Formula & Space group & System & Method & Remark & Result & experiment \\
\hline
CoNi & R-3m & at 9 GPa & r2SCAN-L & - & net magnetization 1.2 μB per atom & CoNi (alloy, Fm-3m) at ambient pressure: saturation moment per atom 1.235 μB (magnetic induction) \\
Ag6CsRbSe4 & #8 & - & DFT-PBEsol & - & atomic volume 25 Å³/atom & - \\
B2MgS4 & #87 & - & DFT-HSE06 & - & calculated electronic band gap 3.2 eV & - \\
Mg2GeO4 & Fd-3m & at 7.5 GPa & rigid-ion Morse (force field) & - & atomic volume 10 Å³/atom & Mg2GeO4 (Fd-3m) at ambient pressure: volume 10.01 Å³/atom (diffraction) \\
C12H10Cl2HgN2O4 & P-1 & - & r2SCAN+D3(BJ) & - & unit-cell edge length a 3.756 Å; b 6.474 Å; unit-cell parameter c 14.39 Å; density ρ 2.522 g/cm^3; nearest-neighbor distance averaged over all atoms 1.271 Å & a = 3.83, b = 6.563, c = 14.583 Å (single crystal, 298 K, single-crystal X-ray diffraction, on the paper's own axes) \\
Ba4Hf3O12Ru & #123 & - & SevenNet-l3i5 (machine-learned potential) & - & formation energy -3.0 eV/atom & - \\
Cl4H2Si2 & #14 & at 4 GPa & rVV10 & without LO-TO splitting & highest phonon wavenumber at q = 0 (without LO–TO splitting) 2285 cm^-1 & - \\
F8Na3Ta & #15 & +2% biaxial strain in the (100) plane & DFT (LDA) & - & calculated electronic band gap 4.8 eV & - \\
Ag2NbO4Tl & #121 & - & DFT-HSE06 & - & calculated direct band gap 3.590 eV & - \\
Rh2CoPtAl4 & R-3m & +2% biaxial strain in the (0001) plane & DFT-PBEsol & - & unit-cell edge length a 4.273 Å; unit-cell parameter c 20.30 Å; density ρ 8.811 g/cm^3; nearest-neighbor distance averaged over all atoms 2.488 Å; shortest center-to-vertex distance in the Al coordination polyhedron 2.444 Å; maximum first-shell bond length around aluminum 3.101 Å & - \\
Ga3In3Se4Te2 & - & isolated sheet & DFT (LDA) & doubtful & CBM depth below vacuum 4.5 eV & - \\
CrIr6Mo & #123 & -1.5% uniaxial strain along [100] & PBEsol+DMFT & - & largest long-lived d-shell local moment in the paramagnetic state 1.653 μB; maximum short-time (τ = 0) d-shell moment 2.543 μB; quasiparticle mass renormalisation 2.085 & - \\
Ge2Rh & #225 & - & HSEsol & - & electronic density of states near the Fermi level (within about 0.2 eV) 0.318 states/eV per atom; Fermi-surface average of vF 9.322 10⁵ m/s & - \\
Pb3Sn2HgSe6 & C2/m & - & DFT-r2SCAN & - & incompressibility 40 GPa & - \\
GaIn3AlN5 & R3m & on the lattice of ScIn3AlN5 & DFT-HSE06 & - & calculated direct band gap 1.031 eV & - \\
AlAu6 & #148 & - & EAM (force field) & doubtful: it relaxed to a cell whose proportions differ from the given one's by over 8% & atomic volume 17 Å³/atom & - \\